Formula	Space group	Functional	Remark	Calculated E_gap [eV]	experiment
ZnTaWN₃	P6₃mc, #186	r2SCAN+rVV10	without spin-orbit coupling	0.00	-
Cs₂Mo₃O₁₀	C2/c, #15	HSE	-	5.08	-
TiNb3V7Mo	Cm	r²SCAN	-	0.00	-
wurtzite MgTe	-	G0W0 with spin-orbit coupling	-	3.88	band gap 3.49 eV (β, wurtzite, direct)
Cd₅Te₄S	R3m, #160	HSE	-	1.13	-
Ge₂SeS	R3̄m, #166	HSE	-	0.13	Ge2SeS (alloy, Pnma): band gap 1.38 eV (polarised absorption and photoreflectance)
Cs2KBa2W2O8(AsO4)	P-1	r2SCAN0	-	6.46	-
Y₂Al₃Ge	R3̄m, #166	r²SCAN	-	0.00	-
CuPt-type InGaAs₂	-	HSE	-	0.50	Ga0.5In0.5As (alloy, F-43m): band gap 0.72 eV (polycrystal, 300 K, direct, n = 5e16 to 2.5e18 cm-3, photoconductivity)
Ba₃GaN₃H₂	P2₁, #4	r²SCAN	-	1.58	-
Ge₁₁Si₃Se₂₀S₈	P222, #16	an optimally tuned hybrid with spin-orbit coupling	-	3.00	-
Mg₄VO₅	R3̄m, #166	r2SCAN+U	-	2.40	-
Cu2ZnGaTe4	I-42m	r2SCAN+rVV10	-	0.00	-
ScGeTaN4	P41	HSE	-	0.77	-
PbLa₄Ti₄O₁₅	P3̄c1, #165	GGA-PBEsol	-	2.54	-
SbICl₂	Pnma, #62	HSE06+D3	-	3.58	-